{"compound": "LaFeAl2O6", "space_group": "P4/mmm", "method": "PBE", "E_f [eV/atom]": -2.38}
{"compound": "La2ScYO6", "space_group": "P-3m1", "method": "PBE", "E_f [eV/atom]": -3.13}
{"compound": "V2BiYO8", "space_group": "I-4", "method": "PBE", "E_f [eV/atom]": -2.46}
{"compound": "Sn2SeO3", "space_group": "R-3m", "method": "SevenNet-l3i5 (machine-learned potential)", "E_f [eV/atom]": -1.13}
{"compound": "CdLaLiP2", "space_group": "Pmmm", "method": "PBE", "E_f [eV/atom]": -0.78}
{"compound": "As3Sb", "space_group": "Pm", "method": "PET-OMat-S (machine-learned potential)", "E_f [eV/atom]": 0.02}
{"compound": "SnCu3", "space_group": "P-6m2", "method": "PBE", "remark": "doubtful: it includes the strain energy of another functional's geometry", "E_f [eV/atom]": 0.34, "observed": "SnCu3 (phase not stated): formation enthalpy = -8 kcal/mol (298 K)"}
{"compound": "ScKNa2F6", "space_group": "Fm-3m", "method": "PBEsol", "E_f [eV/atom]": -3.08}
{"compound": "Al3Ag", "space_group": "P-6m2", "method": "MACE-MPA-0 (machine-learned potential)", "E_f [eV/atom]": -0.02}
{"compound": "PbTa2Si", "space_group": "Pmn2_1", "method": "PBE", "E_f [eV/atom]": 0.38}
{"compound": "PdOs3Li3O8", "space_group": "R-3m", "method": "LDA", "remark": "doubtful: it includes the strain energy of another functional's geometry", "E_f [eV/atom]": -1.20}
{"compound": "TaNb3C4", "space_group": "Pmm2", "method": "PBE", "E_f [eV/atom]": -0.47}
{"compound": "FeCo2Ni", "space_group": "P4/mmm", "method": "MACE-MPA-0 (machine-learned potential)", "E_f [eV/atom]": -0.01}
{"compound": "ZrSiC2", "space_group": "P3m1", "method": "r²SCAN", "remark": "doubtful: it includes the strain energy of another functional's geometry", "E_f [eV/atom]": -0.19}
{"compound": "wurtzite CdSe", "space_group": "P6_3mc", "method": "PBEsol", "E_f [eV/atom]": -0.56, "observed": "formation enthalpy = -140 kJ/mol (298 K, thermochemical tables)"}
{"compound": "Mn3Ni3BiP2", "space_group": "P-6", "method": "r²SCAN", "remark": "doubtful: it includes the strain energy of another functional's geometry", "E_f [eV/atom]": -0.31}